First-principles data

formula, symmetry, system, functional, net spin moment [Bohr magnetons per atom], measured
YFe3, R-3m, -1% (0001) biaxial strain, GGA-PBEsol, 1.2, unstrained YFe3 (R-3m): net moment 1.22 μB/atom (at a low temperature)